{"formula": "Y₃BiO₄Se₂", "sg": "No. 38", "case": "ε_biax = +0.5% in the (010) plane", "xc": "GGA-PBEsol", "remark": "doubtful", "electron band mass [m₀]": 0.94}
{"formula": "B₄P₂AsSb", "sg": "No. 25", "case": "+2% [001] uniaxial strain", "xc": "r²SCAN", "atomic volume [Å³ per atom]": 14}
{"formula": "IrNi", "sg": "No. 123", "case": "at the lattice parameters of CoNi", "xc": "r²SCAN", "remark": "doubtful", "mean density of states in a window of roughly ±0.2 eV centred on E_F [states/eV per atom]": 0.981, "mean magnitude of the group velocity on the Fermi surface [10⁵ m/s]": 4.390}
{"formula": "Mo₂S₃Se", "case": "two-dimensional structure, uniaxial ε = -0.75% along the shortest lattice translation", "xc": "PET-OMat-S (machine-learned potential)", "strain energy E_s [meV per atom]": 0.591, "in-plane uniaxial stress (+ tensile, − compressive) [N/m]": -0.855}
{"formula": "CdZn₂O₃", "sg": "No. 44", "case": "+1.5% biaxial strain in (001), no Poisson relaxation", "xc": "r²SCAN", "strain energy E_s [meV per atom]": 4.945, "average in-plane stress (tensile positive) [GPa]": 3.907}
{"formula": "InGa₅N₄As₂", "sg": "No. 8", "case": "-3% [010] uniaxial strain", "xc": "GGA-PBEsol", "mean density of states in a window of roughly ±0.4 eV centred on E_F [states/eV per atom]": 0.086, "strain energy E_s [meV per atom]": 7.143, "uniaxial stress (tension positive) [GPa]": -4.778}
{"formula": "V₂PBr", "sg": "No. 38", "case": "external pressure of 5 GPa", "xc": "GGA-PBE", "atomic volume [Å³ per atom]": 16}
{"formula": "SnGePb₄", "sg": "No. 156", "xc": "r²SCAN", "lowest zone-centre optic mode frequency (negative when imaginary) [cm-1]": 19.25}
{"formula": "wurtzite GaSb", "xc": "PBE+D3", "elastic tensor component C44 [GPa]": 23.58, "ν_VRH": 0.252, "empirically predicted hardness H_V [GPa]": 4.418, "polycrystalline longitudinal elastic wave velocity v_l [km s⁻¹]": 4.032, "speed of sound (shear waves, polycrystal) [km s⁻¹]": 2.322, "Debye characteristic temperature from elastic data [K]": 249.0, "experiment": "GaSb (F-43m): longitudinal speed of sound = 4.26 km/s (298 K), transverse speed of sound = 2.52 km/s; GaSb (sphalerite, F-43m): Knoop hardness = 4.48 GPa (varies by 0.27 GPa with indenter orientation), Debye temperature = 265.5 K (from elastic constants, from elastic moduli, at 0 K); GaSb (zincblende, F-43m): Poisson's ratio = 0.31"}
{"formula": "Cd₂SeTe", "sg": "No. 166", "case": "at the lattice parameters of Sn₂SeTe", "xc": "revPBE", "mean density of states in a window of roughly ±0.2 eV centred on E_F [states/eV per atom]": 0.362, "mean magnitude of the group velocity on the Fermi surface [10⁵ m/s]": 3.577}
{"formula": "tetragonal K₂SnCl₆", "sg": "No. 128", "case": "+3% strain along [001], no Poisson relaxation", "xc": "r²SCAN", "remark": "doubtful", "directionally averaged hole effective mass (harmonic mean) [m₀]": 2.505}
{"formula": "PbSiSe₃", "sg": "No. 160", "case": "ε_biax = +1.6% in the (0001) plane", "xc": "rev-vdW-DF2", "atomic volume [Å³ per atom]": 25}
{"formula": "Sr₂ZrTiO₆", "sg": "No. 25", "xc": "mBJ", "remark": "doubtful", "directionally averaged hole effective mass (harmonic mean) [m₀]": 1.614}
{"formula": "Ca₂TiSnO₆", "sg": "No. 123", "xc": "rigid-ion Morse (force field)", "shear modulus (VRH average) [GPa]": 98.54, "Young's modulus E in the Hill approximation [GPa]": 247.2, "elastic tensor component C11 [GPa]": 302.5, "elastic tensor component C12 [GPa]": 104.3, "elastic tensor component C13 [GPa]": 99.03, "elastic tensor component C33 [GPa]": 300.7}
{"formula": "Pb₄S₃Se", "sg": "No. 69", "xc": "GGA-PBE", "atomic volume [Å³ per atom]": 28}
{"formula": "B2 AlNi", "xc": "CHGNet 0.3.0 (machine-learned potential)", "shear modulus (VRH average) [GPa]": 22.55, "Young's modulus E in the Hill approximation [GPa]": 64.59, "elastic tensor component C11 [GPa]": 167.8, "elastic tensor component C12 [GPa]": 154.9, "elastic tensor component C44 [GPa]": 48.49, "ν_VRH": 0.432, "experiment": "shear modulus = 76 GPa, Young's modulus = 188 GPa (B2, polycrystal, 298 K, stoichiometric), C11 = 212 GPa, C12 = 135.4 GPa (single crystal), C44 = 112.1 GPa (single crystal), Poisson's ratio = 0.31 (CsCl type (B2))"}
{"formula": "Hf2ZrTi2N5", "sg": "I4/mmm", "xc": "PET-OMat-S (machine-learned potential)", "atomic volume [Å³ per atom]": 11}
{"formula": "Mg₃Zn₅O₈", "sg": "No. 156", "case": "P3m1 configuration, 12% heteroatomic pairs", "xc": "rigid-ion Morse (force field)", "relative energy vs. the P3m1 ordering with 25% heteroatomic pairs [meV per atom]": 0.129}
{"formula": "HfV₂Si₆", "sg": "No. 21", "xc": "GGA-PBEsol", "calculated band-gap energy [eV]": 0.0}
{"formula": "B2 ScPt", "sg": "Pm-3m", "xc": "SevenNet-0 (machine-learned potential)", "atomic volume [Å³ per atom]": 18, "experiment": "volume = 17.48 Å³/atom (diffraction)"}
{"formula": "Li₈PbO₆", "sg": "No. 148", "case": "under +4.5% shear between [1-100] and [0001]", "xc": "GGA-PBEsol", "lowest zone-centre optic mode frequency (negative when imaginary) [cm-1]": 167.7, "ε_∞ (isotropic average)": 3.699, "mean long-wavelength refractive index": 1.923}
{"formula": "D022 NbPd₃", "xc": "PET-OMat-S (machine-learned potential)", "atomic volume [Å³ per atom]": 16, "experiment": "volume = 14.90 Å³/atom (diffraction)"}
{"formula": "WVGe₂", "sg": "No. 25", "xc": "PET-OMAD-S (machine-learned potential)", "lowest zone-centre optic mode frequency (negative when imaginary) [cm-1]": 106.1}
{"formula": "ZrSiC₂", "sg": "No. 160", "xc": "r²SCAN", "electron band mass [m₀]": 0.51}
{"formula": "ReMoO₆", "sg": "No. 128", "xc": "LDA", "remark": "doubtful", "mean density of states in a window of roughly ±0.4 eV centred on E_F [states/eV per atom]": 0.141}
{"formula": "CuAu-ordered Ga₂AsP", "xc": "GGA-PBE", "remark": "without LO-TO splitting", "highest Γ-point phonon frequency [cm-1]": 332}
{"formula": "ScGeSbTe₄", "sg": "No. 67", "xc": "r²SCAN", "atomic volume [Å³ per atom]": 30}
{"formula": "TaMoIn₆", "sg": "No. 123", "case": "+1.5% biaxial strain in (100), no Poisson relaxation", "xc": "GGA-PBE", "remark": "doubtful", "mean density of states in a window of roughly ±0.2 eV centred on E_F [states/eV per atom]": 0.313, "spin polarisation in the vicinity of the Fermi level [%]": 23.95}
{"formula": "anti-Ruddlesden-Popper Sr₄Sb₂O", "sg": "No. 139", "xc": "HSE06@PBE", "calculated minimum direct band gap [eV]": 1.761}
{"formula": "HfVSe4", "case": "sheet", "xc": "GGA-PBEsol", "lattice parameter a [angstrom]": 3.515, "lattice parameter b [angstrom]": 6.104, "⟨d_NN⟩ [angstrom]": 2.540, "vertical distance between the top and bottom atoms [angstrom]": 3.227}
{"formula": "Pt₅Ni₃", "sg": "No. 35", "xc": "LDA", "mean density of states in a window of roughly ±0.2 eV centred on E_F [states/eV per atom]": 1.819, "spin polarisation in the vicinity of the Fermi level [%]": -41.39, "largest local spin magnetic moment μ_spin [Bohr magnetons]": 0.733}
{"formula": "W4N3", "sg": "I4/mmm", "xc": "SevenNet-0 (machine-learned potential)", "lowest zone-centre optic mode frequency (negative when imaginary) [cm-1]": -365.6}